Simulation summary

Calculations on Ga5CoRh4 (P4/mmm) with r2SCAN meta-GGA yield a calculated bandgap of 0.00 eV. With r2SCAN meta-GGA, we obtain for the (001) surface of FePt2Ni6 (C2/m) (14.4 Å film) a calculated bandgap of 0.00 eV. With DFT-LDA, we obtain for BiSe2 (C2/m) a calculated bandgap of 0.62 eV. With HSE06 hybrid DFT, we obtain for the (110) surface of Pt4PdZn5 (P4/mmm) (8.0 Å film) a calculated bandgap of 0.00 eV. Calculations on epsilon-InSe with DFT-LDA yield a calculated bandgap of 0.16 eV. In the lab, InSe (P-6m2) shows a band gap of 1.31 eV (4 K, near-band-edge photoluminescence peak). With HSE06 hybrid DFT, we obtain for the (0 1 0) face of Zn2Ni4Y2La (C2/m) (8.2-Å-thick slab) a calculated bandgap of 0.00 eV. With HSE06 hybrid DFT, we obtain for the (11-20) face of Ga2Gd (P6/mmm) (8.4-Å-thick slab) a calculated bandgap of 0.00 eV. With HSE06 hybrid DFT, we obtain for a (10-10) thin film of Y3MgN (roughly 8 Å in thickness, corresponding to a {211} face of the cubic parent) a calculated bandgap of 0.00 eV. With PBEsol+D3(BJ), we obtain for ZnSrSi (P-6m2) a calculated bandgap of 0.00 eV. Calculations on the (11-20) face of RuLiO3 (R-3c) (7.6-Å-thick slab) with HSE06 hybrid DFT yield a calculated bandgap of 0.00 eV. With HSE06 hybrid DFT, we obtain for In2Hf (I4_1/amd) a calculated bandgap of 0.00 eV. Calculations on the (10-10) face of K2HF (R-3m) (6.7-Å-thick slab) with HISS yield a calculated bandgap of 2.48 eV.